First-principles data

Calculations on NbAgK₂S₄ (Fddd) with r²SCAN+rVV10 yield a volume of 26.9 Å^3/atom. In the lab, it shows a volume of 27.62 Å³/atom (diffraction).
With r²SCAN, we obtain for K₃SbO₄ (P2/c) a volume of 16.2 Å^3/atom.
Calculations on TbAgRb₂Cl₆ (R-3) (no spin) with r²SCAN+rVV10 yield a volume of 28.9 Å^3/atom.
With r²SCAN, we obtain for Si12O23 (P2) a volume of 12.8 Å^3/atom.